When tetragonal AgNaAl2Te4 in I-4 is calculated with SG4, the harmonic mean of the directional hole effective masses is 0.368 mₑ.
When 3R-moly disulfide (+3% shear, axes [1-100] and [0001]) is calculated with r2SCAN+D3(BJ), the harmonic mean of the directional hole effective masses is 0.709 mₑ, the strain energy is 0.992 meV atom⁻¹ and the shear stress σ_s is 0.622 GPa. As measured, unstrained MoS2 (2H, P63/mmc) has a hole mass of 0.8 m_e (in the basal plane, 20 K, ARPES).
We ran HSEsol on triclinic C2H7N3O2 in P-1 (2 GPa) and found that its computed band gap is 4.99 eV.
When trigonal CrVZrN3 in P3m1 ((0001) biaxial strain, ε = -0.75%) is calculated with DFT-r2SCAN, the total magnetic moment per atom is 0.70 Bohr magnetons per atom.
We ran MS-B86bl on alpha-PbO2-type germanium(IV) oxide ((010) biaxial strain, ε = -3%) and found that its strain energy is 26.73 meV atom⁻¹ and its half-trace of the in-plane stress tensor (compression negative) is -13.87 GPa.
When tetragonal SnGe2SiSe8 in P-4 is calculated with WC (remark: doubtful), the harmonic mean of the directional hole effective masses is 0.501 mₑ.
When C2N2Te2Se in Pnma (at 1 GPa) is calculated with HSE06+D3(BJ), the computed band gap is 1.88 eV.
When TaNbW6 in Cmmm is calculated with DFT (LDA) (remark: doubtful: it includes the strain energy of another functional's geometry), the ΔE_f is -0.06 eV/atom.
We ran DFT-PBEsol on CuAuSn8 in C222 (+1.6% biaxial strain in the (010) plane) and found that its average volume per atom is 24.4 Å^3/atom.
We ran DFT-HSE06 on rhombohedral Mg2AgO6I in R3 (R3 site ordering, fraction of unlike pairs = 62%) (remark: doubtful: it includes the strain energy of another functional's geometry) and found that its relative energy vs. the R3 ordering with 100% heteroatomic pairs is 160.8 meV atom⁻¹.
When ZrSnSe2Te2 in P2/m (on the lattice of TiSnSe2Te2) is calculated with r2SCAN+D3(BJ), the density of states within about 0.2 eV of the Fermi energy is 0.284 states/eV per atom, the Voigt–Reuss–Hill shear modulus is 16.39 GPa, the Hill-averaged Young's modulus is 43.71 GPa and the ν_H is 0.334.
When YAu3As2 in C2/m is calculated with optPBE-vdW, the density of states within about 0.4 eV of the Fermi energy is 0.219 states/eV per atom.
We ran rev-vdW-DF2 on trigonal Ag4Ga4Se7Te in P3m1 and found that its average volume per atom is 25.8 Å^3/atom.
When sphalerite-type cadmium(II) selenide (uniaxially strained by +0.75% along [111]) is calculated with PET-OMAD-S (machine-learned potential), the strain energy is 0.288 meV atom⁻¹ and the stress along the uniaxial loading direction (positive for tension) is 0.431 GPa.
When β-tungsten monoboride ((001) biaxial strain, ε = -1.2%) is calculated with DFT-HSE06, the average volume per atom is 10.1 Å^3/atom. In experiments on unstrained WB (I41/amd), the volume is 10.27 Å³/atom (diffraction).
We ran DFT-r2SCAN on CaZrO3 in R-3c and found that its electron effective mass m* is 0.73 mₑ.
We ran DFT-r2SCAN on orthorhombic Ti2Cu7 in Fmmm and found that its density of states within about 0.2 eV of the Fermi energy is 0.637 states/eV per atom.
When Nb3MoAl2B2 in P3m1 is calculated with DFT (LDA), the density of states within about 0.2 eV of the Fermi energy is 0.372 states/eV per atom.
When orthorhombic GeSc2S2Te2 in Imm2 is calculated with PBE0, the computed minimum direct energy gap is 1.394 eV.
When orthorhombic Mn2Fe2Pd3 in Imm2 is calculated with PBEsol+DMFT, the maximum long-time d-shell magnetic moment in the paramagnetic phase is 2.828 μ_B and the maximum equal-time d-shell moment is 3.225 μ_B.
We ran SevenNet-0 (machine-learned potential) on orthorhombic CaBF5 in Pmn21 and found that its average volume per atom is 11.5 Å^3/atom.
We ran DFT-PBEsol on tetragonal V2Ru4ZnSi in P4/nmm ((100) biaxial strain, ε = +4.5%) and found that its density of states within about 0.4 eV of the Fermi energy is 0.415 states/eV per atom, its strain energy is 60.01 meV atom⁻¹ and its half-trace of the in-plane stress tensor (compression negative) is 15.32 GPa.
We ran MACE-MPA-0 (machine-learned potential) on trigonal Co3Pd2Ge3 in P3m1 (remark: without LO-TO splitting) and found that its top zone-centre optical mode is 238 cm⁻¹.
We ran MACE-MPA-0 (machine-learned potential) on tetragonal TaTiV2Pd12 in I4/mmm and found that its stiffness matrix element C44 is 120.4 GPa, its ν_H is 0.276, its longitudinal acoustic velocity (polycrystalline average) is 5.378 km/s, its polycrystalline shear wave velocity is 2.993 km/s and its Debye temperature from elastic constants is 400.8 K.